Simulation summary

AlB2-type vanadium diboride by GGA-PBE => atomic volume 7.8 Å³/atom [expt.: volume = 7.93 Å³/atom (295 K, diffraction)]
PbSnS₂ in P4mm by rev-vdW-DF2 => atomic volume 25.4 Å³/atom
Mo₄SSeTe₆ in Pm, uniaxial strain ε = +0.5% along [010] by PBE+D3(BJ) => atomic volume 22.7 Å³/atom
WMo₃STe₇ in P3m1 by rev-vdW-DF2 => atomic volume 24.3 Å³/atom
Pt₃NiAl₄ in R3, uniaxial strain ε = -1% along [1-100] by PET-MAD-S 1.6 (machine-learned potential) => atomic volume 13.9 Å³/atom
ZrO2 in P42/nmc by DFT-LDA => atomic volume 10.7 Å³/atom [expt.: volume = 11.13 Å³/atom (diffraction)]
nickel by SCAN => atomic volume 10.3 Å³/atom [expt.: volume = 10.94 Å³/atom (293 K, diffraction)]
Ba₂TiSnO₆ in P4/mmm, uniaxial strain ε = -1.2% along [001] by GGA-PBE => atomic volume 13.7 Å³/atom
KCrP₂O₇ in C2 by GGA-PBEsol => atomic volume 14.9 Å³/atom
Ga2AlN3 in P3m1 by PBE+D4 => atomic volume 11.1 Å³/atom
InGa₂Sb₃ in P3m1 by PET-MAD-S 1.6+D3(BJ) (machine-learned potential) => atomic volume 30.4 Å³/atom
ZrNb₃ in Cmmm, ε_biax = -1.2% in the (001) plane by GGA-PBEsol => atomic volume 18.4 Å³/atom
Hf₂TiNb₂N₅ in Immm, ε_biax = +1.5% in the (010) plane by MACE-MPA-0 (machine-learned potential) => atomic volume 11.3 Å³/atom
Zr3TaC4 in R-3m by PET-OMat-S (machine-learned potential) => atomic volume 12.5 Å³/atom
Hf₂TiIrSi₄ in Pm, uniaxial strain ε = -2.25% along [010] by r²SCAN => atomic volume 15.5 Å³/atom
B2 BeNi by GGA-PBEsol => atomic volume 8.6 Å³/atom
Ni3Sn2Sb2 in C2/m, -3% uniaxial strain along [001] by r²SCAN => atomic volume 17.9 Å³/atom
InGa₅P₃As₃ in P3m1, at a pressure of 4.5 GPa by PET-MAD-S 1.6 (machine-learned potential) => atomic volume 21.1 Å³/atom
EuZnS₂ in R-3m by MACE-MPA-0 (machine-learned potential) => atomic volume 21.0 Å³/atom
CuAu-ordered Ga₂SbAs, ε_biax = +1.6% in the (100) plane by r²SCAN => atomic volume 26.4 Å³/atom
rocksalt vanadium(III) nitride by r²SCAN => atomic volume 8.7 Å³/atom [expt.: volume = 8.77 Å³/atom (diffraction)]
Cd₆SSe₂Te₃ in C2 by PET-OMAD-S (machine-learned potential) => atomic volume 24.2 Å³/atom
PtPd₂ in I4/mmm by GGA-PBE => atomic volume 15.4 Å³/atom
hexagonal InGaO₃ in P6₃/mmc, ε_biax = -4.5% in the (11-20) plane by DFT-LDA => atomic volume 10.8 Å³/atom [expt.: unstrained InGaO3 (P63/mmc): volume = 11.42 Å³/atom (diffraction)]